ordered In0.5Ga0.5P0.5As0.5(010) surface (Pm), 10.2 Å slab by HSE06@PBE -> theoretical band gap 1.57 eV
InGa2PAs2 (P3m1), Si substituting for Ga (next to 1 As and 3 P), 1 in 8 by HSE -> theoretical widest DOS gap near the Fermi level EF 0.225 eV, theoretical highest occupied to lowest unoccupied eigenvalue gap 0.000 eV
ordered NiCl1.5Br0.5 (C2/m) by rev-vdW-DF2 -> average volume per atom 20.5 A^3/atom
Cu3Sn(100) surface (Pmmn), 6.5 Å slab by revPBE -> vacuum work function 4.40 eV
TaWGe4 (Cmmm) by GGA-PBEsol -> cell length a 4.717 Å, b-axis lattice constant 8.303 Å, lattice constant c 4.717 Å, ρ_calc 11.78 g/cc, nearest-neighbor distance averaged over all atoms 2.714 Å, minimum atomic pair distance r_min 2.708 Å
Y2PCl3 (P4/mmm), neutral vacancy on the Y sublattice, 24-atom cell, μi = μi(pure element) by GGA-PBEsol -> E_form 5.44 eV
3C-SiC(110) surface, H-passivated thin film, t = 9.2 Å by rSCAN -> IP 5.35 eV
RhAsSe3 (C2/m) by rev-vdW-DF2 -> mean Rh–neighbor distance (6 nearest neighbors) 2.490 Å
Cs2CuNbSe4 (Fddd) by HSE -> theoretical band gap 2.56 eV
ordered Hf0.25Ti0.75O2 (Pm), neutral H in an interstitial position, 24-atom cell, μi = μi(pure element) by optB86b-vdW (remark: doubtful: it includes the strain energy of another functional's geometry) -> E_form 0.98 eV
ordered Mg0.75Zn0.25O(11-20) surface (R-3m), 6.0 Å slab by GGA-PBE -> nearest-neighbor distance averaged over all atoms 2.008 Å, distance between the top and bottom atomic planes of the slab 4.508 Å, minimum atomic pair distance r_min 1.982 Å
bcc Fe (Im-3m), (111) surface, 4.0 Å film by GGA-PBEsol -> surface energy γ 3.09 J/m²; vs measured: Fe (δ, Im-3m): mean surface energy = 2.08 J/m² (polycrystal)
tetragonal WO3(100) surface (P4/ncc), 13.2 Å slab by PET-OMat-S (machine-learned potential) -> surface energy γ 0.94 J/m²
Mg5Au(10-10) surface (R32), 4.6 Å slab by r²SCAN (remark: doubtful: it includes the strain energy of another functional's geometry) -> surface energy γ 0.86 J/m²
Fe2CoNi5 (Pmmm), neutral Fe on the Co site, periodic cell with 32 atoms by GGA-PBE -> density of states within about 0.4 eV of the Fermi energy 0.789 states/eV per atom, electron spin polarization in an energy window around EF -54.59 %, total spin magnetic moment of the cell 43.05 μB, largest atomic spin magnetic moment 2.845 μB
ZrSnGe2O8 (C222) by GGA-PBEsol (remark: doubtful) -> directional harmonic mean hole mass ⟨1/mh*⟩⁻¹ 3.327 m_e
Sn2SiGe3(010) surface (Cm), H-passivated thin film, t = 8.5 Å by GGA-PBEsol -> E_vac − E_CBM 3.68 eV
ordered Sc0.6Al0.2Ga0.2N (Imm2) by GGA-PBE -> ρ_calc 4.737 g/cc, nearest-neighbor distance averaged over all atoms 2.146 Å, cell length a 3.091 Å, b-axis lattice constant 4.459 Å, lattice constant c 15.34 Å, mean Al–neighbor distance (6 nearest neighbors) 2.136 Å
LaGa2 (Cmmm), neutral vacancy on the Ga sublattice, -2.4% biaxial (11-20) strain, 24-atom supercell, Ga-rich conditions by GGA-PBEsol -> E_form 2.00 eV
ScZnAlO4 (Imma), neutral Sc on the Al site, 28-atom cell, μi = μi(pure element) by LDA (remark: doubtful) -> E_form -0.88 eV
In2GaS4 (P3m1) by PBE+D3(BJ) -> cell length a 3.921 Å, lattice constant c 12.56 Å, ρ_calc 4.246 g/cc, nearest-neighbor distance averaged over all atoms 2.456 Å, average interlayer spacing 12.56 Å
CuAlTi2O6 (R3) by LDA -> average volume per atom 9.5 A^3/atom
tellurobismuthite (Bi2Te3), 2D slab, 1-layer slab by LDA -> directional harmonic mean hole mass ⟨1/mh*⟩⁻¹ 0.521 m_e
MgGeO3(100) surface (C2/m), 21.3 Å slab by LDA -> theoretical band gap 1.85 eV; vs measured: bulk MgGeO3 (Pbca): optical gap = 5.68 eV (polycrystal, 295 K, diffuse reflectance)